| formula | space group | case | method | remark | result | experiment |
|---|---|---|---|---|---|---|
| monoclinic Rb$_{2}$Au$_{2}$I$_{5}$Cl | Cm | (100) in-plane biaxial strain of -3%, no out-of-plane cell relaxation | r²SCAN | - | energy relative to the unstrained cell 9.736 meV/atom; mean in-plane stress, positive in tension -1.414 GPa | - |
| rhombohedral Hf$_{2}$Ti$_{2}$VN$_{5}$ | R$\bar{3}$m | - | GGA-PBE | - | formation energy -1.6 eV/atom | - |
| hexagonal RbCrS$_{2}$O$_{6}$ | P6$_{3}$mc | - | PBE+U | - | largest spin moment on one atom 2.960 μB | - |
| Bi$_{2}$SeTe$_{2}$ | - | free-standing 2D crystal | r²SCAN | - | electron affinity 4.5 eV | - |
| AlIn3P4 | P-43m | - | GGA-PBEsol | - | lattice constant a 5.770 Å; density 4.281 g/cm³; mean distance to the nearest neighbour 2.445 Å | - |
| tetragonal HgZnTe$_{2}$ | P$\bar{4}$m2 | - | GGA-PBE | without LO-TO splitting | highest zone-center phonon 160 cm-1 | - |
| monoclinic CuGaSeTe | Cc | - | GGA-PBEsol | - | volume 24 Å³/atom | - |
| monoclinic LaScSi$_{2}$O$_{7}$ | C2 | at p = 4 GPa | GGA-PBEsol | - | volume 12 Å³/atom | - |
| monoclinic Ba$_{2}$Sn$_{2}$Se$_{3}$Te$_{3}$ | Cm | - | GGA-PBEsol | - | mean distance from the Ba site to its first shell of neighbours 3.391 Å | - |
| HfZrTiSe6 | P3m1 | - | GGA-PBE | - | volume 22 Å³/atom | - |
| monoclinic Hf$_{3}$Zr$_{3}$N$_{4}$O$_{6}$ | Cm | - | r²SCAN | - | volume 14 Å³/atom | - |
| rhombohedral Pb$_{6}$ZnSe$_{7}$ | R$\bar{3}$m | - | MACE-MPA-0 (machine-learned potential) | - | formation energy -0.5 eV/atom | - |
| monoclinic Al$_{6}$P$_{2}$As$_{3}$Sb | Cm | ε_[001] = -0.8%, uniaxial | GGA-PBE | - | electron effective mass 0.18 m_e | - |
| PbSiO3 | Pm-3m | - | GGA-PBE | - | calculated band gap 1.2 eV | - |
| hexagonal niobium(III) nitride (NbN) | P6$_{3}$mc | - | revTPSS | - | volume 13 Å³/atom | NbN (Fm-3m): volume 10.50 Å³/atom (diffraction) |
| Zr2Co2PSb | R3m | at 4.5 GPa | mBJ | - | calculated smallest direct gap 1.104 eV | - |
| rhombohedral InGaNAs | R3m | - | PET-OMat-S (machine-learned potential) | without LO-TO splitting | highest zone-center phonon 490 cm-1 | - |
| trigonal InGaN$_{2}$ | P3m1 | (11$\bar{2}$0) biaxial strain, ε = -3% | optB88-vdW | - | calculated band gap 0.2 eV | In0.5Ga0.5N (alloy, wurtzite, P63mc): band gap 1.75 eV (film, 295 K, optical absorption) |
| Pb2SrHfO6 | Fm-3m | on the lattice of Pb2SrIrO6 | GGA-PBEsol | - | mean distance to the nearest neighbour 2.213 Å; mean distance from the Hf site to its 6 nearest neighbours 1.992 Å | - |
| orthorhombic potassium nickel phosphate (KNiPO$_{4}$) | Pna2$_{1}$ | - | PBE+U | - | formation energy -2.3 eV/atom | - |
| 2H-gallium(III) antimonide | - | ε_[11$\bar{2}$0] = +1.2%, uniaxial | SevenNet-l3i5 (machine-learned potential) | - | energy relative to the unstrained cell 0.581 meV/atom; uniaxial stress, positive in tension 0.527 GPa | - |
| tetragonal Zr$_{2}$Ni | I4/mcm | at p = 1.5 GPa | GGA-PBEsol | - | lattice constant a 6.402 Å; lattice constant c 5.122 Å; density 7.629 g/cm³; mean distance to the nearest neighbour 2.665 Å; shortest distance from Ni to its first shell of neighbours 2.561 Å; longest distance from Ni to its first shell of neighbours 2.718 Å | Zr2Ni (I4/mcm) at ambient pressure: density 7.234 g/cm³ (single crystal, 293 K); Zr2Ni (I4/mcm) at ambient pressure: a = 6.487, c = 5.266 Å (diffraction) |
| PbTi2SnO6 | P4/mmm | at 1.5 GPa | GGA-PBE | - | volume 12 Å³/atom | - |
| CaH$_{4}$ZnO$_{4}$ | - | free-standing 2D crystal, -1% equibiaxial in-plane strain | GGA-PBE | - | electron affinity 1.5 eV | - |